DFT results

ZrHfCN in Cm, under biaxial strain of +1% in the (010) plane by DFT (PBE) → volume per atom 12.5 Å^3/atom
Li-Ag-Au-Sn compound LiAgAuSn in F$\bar{4}$3m by DFT (PBEsol) (remark: doubtful) → mean Fermi speed 11.51 10⁵ m/s
orthorhombic NiGe in Pnma by DFT (PBEsol) → unit-cell edge length a 5.327 Å, unit cell dimension b 3.428 Å, lattice constant c 5.747 Å, ρ 8.312 g/cm³, avg. NN distance r$_{NN}$ 2.324 Å, shortest interatomic distance involving Ni 2.324 Å [measured: a = 5.4, b = 3.45, c = 5.85 Å (powder, X-ray diffraction, on the paper's own axes)]
gallium aluminum arsenide Ga$_2$AlAs$_3$ in C222 by SevenNet-0 (machine-learned potential) → heat of formation -0.40 eV atom⁻¹